SCAN+rVV10 predicts that rock-salt CdS (Fm3̄m, cubic) has a calculated band gap of 0.6 eV. Experiment gives CdS (P63mc) a band gap of 2.5 eV.
rVV10 gives C₁₄H₁₀ (P2₁, monoclinic) (at a pressure of 1 GPa) a calculated band gap of 2.6 eV.
GAM gives Na₂H₄InO₄Br (P4/nmm, tetragonal) a calculated band gap of 3.1 eV.
HSE gives double perovskite Ba₂MgUO₆ (+3% equibiaxial strain in (111), other strain components zero) a calculated band gap of 3.9 eV.
HSE predicts that Ga2Al2NAs3 (Cm) has a calculated band gap of 0.3 eV.
DFT-LDA predicts that ZrPd2Co (P4/mmm) has a calculated band gap of 0.0 eV.
optB88-vdW gives V₅Ge (Cmmm, orthorhombic) a calculated band gap of 0.0 eV.
GGA-PBEsol gives KHgF₃ (Pm3̄m, cubic) a calculated band gap of 0.4 eV.
HSE gives BaP (P6̄m2, hexagonal) a calculated band gap of 1.2 eV.
DFT-LDA gives Ca₂Zr₂N₅ (P4/mmm, tetragonal) (in the unit cell of Ba₂Zr₂N₅) a calculated band gap of 0.0 eV.
DD-RSH-CAM predicts that Rb₂MgBr₂Cl₂ (I4/mmm, tetragonal) has a calculated band gap of 7.5 eV.
r²SCAN predicts that Y₅S₆ (C2/m, monoclinic) (+2.25% [010]/[001] shear strain) has a calculated band gap of 0.0 eV.
GGA-PBEsol gives HfZr₅C₆ (C2/m, monoclinic) (biaxially strained by +0.75% in the (100) plane) a calculated band gap of 0.0 eV.
r²SCAN gives Mn₉Cd₃CN₂ (P3̄m1, trigonal) a calculated band gap of 0.0 eV.
evGW@r2SCAN gives orthorhombic BaSi₂ a calculated band gap of 1.5 eV. When it is measured, the band gap is 1.3 eV.
HSE predicts that Bi3SbO2S4 (Cm) (at 6 GPa) has a calculated band gap of 1.6 eV.
HSE predicts that CdZn₃SnO₆ (R3m, rhombohedral) (+6.75% [11̄00]/[0001] shear strain) has a calculated band gap of 1.3 eV.
WC gives CsGeTaS₅ (P1̄, triclinic) (at a pressure of 1 GPa) a calculated band gap of 0.9 eV. Measurements on CsGeTaS5 (triclinic) at ambient pressure find a band gap of 1.99 eV.
N12-SX predicts that Mg₂AgO₆I (R3, rhombohedral) (100% unlike-species pairs, R3 ordering) has a calculated band gap of 2.3 eV.
HSE gives Ta₅CoRu₅Pt (Imm2, orthorhombic) (+6.75% [010]/[001] shear strain) a calculated band gap of 0.0 eV.
DFT-LDA gives PbHg₅Se₆ (C2/m, monoclinic) (in the unit cell of PbSn₅Se₆) a calculated band gap of 0.0 eV.
HSE predicts that In3Ga2Sb4As (I-4m2) has a calculated band gap of 0.2 eV.
GGA-PBEsol predicts that V₆O (P3̄1m, trigonal) has a calculated band gap of 0.0 eV.
BLYP predicts that Ca2Cd3Cu2 (C2/m) (+1.6% biaxial strain in the (001) plane, other dimensions held) has a calculated band gap of 0.0 eV.